Crystal & Space group & System & Theory & Remark & Electron effective mass [electron masses] & experimental value \\
\hline
PbSe & Cmcm & using the PbS cell parameters & DFT (r2SCAN) & - & 0.18 & unstrained PbSe (NaCl type, Fm-3m): electron mass = 0.3 m_e (300 K, density-of-states) \\
GeC5 & P3m1 & -1.2% (0001) biaxial strain & DFT-LDA & - & 0.43 & - \\
Na2Au4CdS4 & Ibam & - & DFT (PBE) & - & 0.36 & - \\
K2AgSbBr6 & Fm-3m & - & DFT (r2SCAN) & - & 0.28 & - \\
ordered Ge0.25Si0.75 & Cm & under uniaxial strain of +2% in the [001] direction, other dimensions fixed & RPBE & - & 0.26 & - \\
SiO2 & Cc & - & PBE+D3 & - & 0.83 & SiO2 (amorphous): electron mass = 0.5 m_e (film, tunnelling effective mass, thermally grown thin oxide, Fowler-Nordheim tunnelling) \\
La2Si2O7 & P21/m & +0.5% (001) biaxial strain & DFT (r2SCAN) & doubtful: two programs disagree under PBEsol & 0.90 & - \\
MgZn5O6 & P3m1 & -3% uniaxial strain along [1-100] & DFT (PBEsol) & - & 0.17 & - \\
Ga8TeSe7 & P3m1 & - & PBEsol+D3 & - & 0.09 & - \\
LiBiO3 & R3c & - & DFT-LDA & - & 0.50 & - \\
Zn4S3Te & Cm & at 8 GPa & DFT (PBE) & - & 0.18 & - \\
Cd2Zn3S4Se & R3m & at 1 GPa & WC & - & 0.14 & - \\
beta-GaN & - & - & DFT (PBE) & - & 0.13 & electron mass = 0.15 m_e (zincblende, band edge) \\
SrAl2ZrO6 & P4/mmm & - & DFT (PBEsol) & - & 0.60 & - \\
Sn3GeSi2N8 & Pm & +2.4% (001) biaxial strain, out-of-plane dimension fixed & DFT (PBEsol) & - & 0.22 & - \\
BiSbGa2Te6 & - & sheet, +3% biaxial strain in its plane & DFT-LDA & - & 0.21 & - \\
Cu4In3ScO8 & C2/m & - & DFT (PBEsol) & - & 0.53 & - \\
CdI2-type HfSe2 & - & +0.5% (0001) biaxial strain & r2SCAN+rVV10 & - & 0.51 & - \\
α-Ga2O3 & R-3c & -1.5% uniaxial strain along [1-100] & DFT-LDA & - & 0.24 & Ga2O3 (alpha (corundum, rhombohedral), R-3c): electron mass = 0.316 m_e (film, along c, infrared ellipsometry) \\
LiBiSe2 & P4mm & - & DFT-LDA & doubtful: the gap is so narrow that the bands may be inverted & 0.14 & - \\
ordered Sc0.8In0.2N & I4/mmm & - & DFT (PBE) & doubtful: the gap is so narrow that the bands may be inverted & 0.24 & - \\
NaBiSn2O6 & P4mm & - & DFT (r2SCAN) & - & 0.30 & - \\
SrSnO2 & P4mm & - & DFT-LDA & - & 0.32 & - \\
CdMgCl4 & C2/m & - & DFT (PBE) & - & 0.45 & - \\